Hf2ZrFe9 (space group No. 166) by DFT (r2SCAN) → volume 14 Å³/atom
tetradymite-type Sb2Te2Se by vdW-DF3-opt2 → volume 31 Å³/atom; vs experiment: volume = 30.32 Å³/atom (302 K, diffraction)
NaCuSe (space group No. 129) by r²SCAN+rVV10 → volume 18 Å³/atom; vs experiment: volume = 19.11 Å³/atom (diffraction)
ZrTaC (space group No. 12) by DFT (r2SCAN) → volume 15 Å³/atom
Ni2Ir (space group No. 139) by DFT (r2SCAN) → volume 12 Å³/atom
K2ZnBr4 (space group No. 11) by DFT (r2SCAN) → volume 34 Å³/atom; vs experiment: volume = 33.26 Å³/atom (291 K, diffraction)
Nd4AsTe3 (space group Cmmm) by r²SCAN+rVV10 → volume 31 Å³/atom
Fe3GaSn2 (space group No. 191) by DFT (r2SCAN) → volume 17 Å³/atom
Sb2TeS2 (space group No. 166) by optB86b-vdW → volume 27 Å³/atom
TiCu3Al (space group P21/m) by DFT (r2SCAN) → volume 13 Å³/atom
ZnGa2GeN4 (space group No. 31) by r²SCAN+rVV10 → volume 11 Å³/atom
Ti3Ni4Ga2 (space group R-3m) by DFT (r2SCAN) → volume 14 Å³/atom
ordered W0.125Mo0.875Se2 (space group No. 8) by r²SCAN+rVV10 → volume 21 Å³/atom
GaAl2N3 (space group Cmc21) by hybrid DFT (HSE06) → volume 11 Å³/atom
stannite-type Cu2ZnSnS4 by r²SCAN+rVV10 → volume 20 Å³/atom; vs experiment: Cu2ZnSnS4 (I-4): volume = 20.02 Å³/atom (293 K, diffraction)
Mn2CoAl2B2 (space group No. 65) by DFT (r2SCAN) → volume 10 Å³/atom
Ga27As26N (space group No. 1) by hybrid DFT (HSE06) → volume 22 Å³/atom
Mg9Sn5 (space group No. 176) by DFT (r2SCAN) → volume 24 Å³/atom
A-site-ordered perovskite LaMn3Cr4O12 by r²SCAN+U → volume 10 Å³/atom
AgCd2InS4 (space group No. 31) by r²SCAN+rVV10 → volume 25 Å³/atom
La4Ni3O10 (space group Cmce) by DFT (r2SCAN) → volume 12 Å³/atom; vs experiment: volume = 12.16 Å³/atom (diffraction)
Zr3Ta2Ga3 (space group No. 193) by r²SCAN+rVV10 → volume 19 Å³/atom
Pd8Si (space group No. 139) by DFT (r2SCAN) → volume 15 Å³/atom
monoclinic LaPt2Ge2 (space group No. 14) by DFT (r2SCAN) → volume 20 Å³/atom
MoRu6Al5 (space group No. 65) by DFT (r2SCAN) → volume 14 Å³/atom
Li2SiTe3 (space group No. 9) by hybrid DFT (HSE06) → volume 30 Å³/atom
CdZn2S3 (space group No. 9) by hybrid DFT (HSE06) → volume 22 Å³/atom
TiPt8 (space group I4/mmm) by r²SCAN+rVV10 → volume 15 Å³/atom; vs experiment: volume = 14.96 Å³/atom (diffraction)
NbMnGe (space group No. 189) by DFT (r2SCAN) → volume 15 Å³/atom; vs experiment: volume = 14.94 Å³/atom (diffraction)
HfFeAl (space group Amm2) by DFT (r2SCAN) → volume 16 Å³/atom
BiTiO3Cl (space group No. 12) by hybrid DFT (HSE06) → volume 16 Å³/atom
Mg3NF3 (space group No. 221) by hybrid DFT (HSE06) → volume 11 Å³/atom; vs experiment: volume = 10.71 Å³/atom (diffraction)